With r2SCAN+U, we obtain for MoVF<sub>5</sub> in C2/c an E<sub>f</sub> of -2.75 eV per atom.
Calculations on LiNiO<sub>2</sub> (lithium nickel oxide) in C2/c with r²SCAN yield an E<sub>f</sub> of -1.54 eV per atom. In the lab, LiNiO2 (R-3m) shows a formation enthalpy of -593.2 kJ/mol (powder, 298 K, high-temperature oxide melt drop solution calorimetry).
Calculations on Eu<sub>3</sub>As<sub>2</sub>O<sub>8</sub> in R-3m with r²SCAN yield an E<sub>f</sub> of -2.45 eV per atom.
Calculations on Mn<sub>7</sub>PoO<sub>12</sub> in Pmm2 with r²SCAN yield an E<sub>f</sub> of -1.87 eV per atom.
Calculations on VCrAlS<sub>4</sub> in Pmc2<sub>1</sub> with r²SCAN yield an E<sub>f</sub> of -1.17 eV per atom.
Calculations on NiKO<sub>2</sub> in C2/m with r2SCAN+U yield an E<sub>f</sub> of -1.21 eV per atom.
Calculations on CeB<sub>6</sub> (cerium hexaboride) in Pm-3m with r²SCAN yield an E<sub>f</sub> of -0.59 eV per atom. In the lab, it shows a formation enthalpy of -81 kcal/mol (298 K).
Calculations on NbRhO<sub>4</sub> in Cmmm with r²SCAN yield an E<sub>f</sub> of -2.03 eV per atom.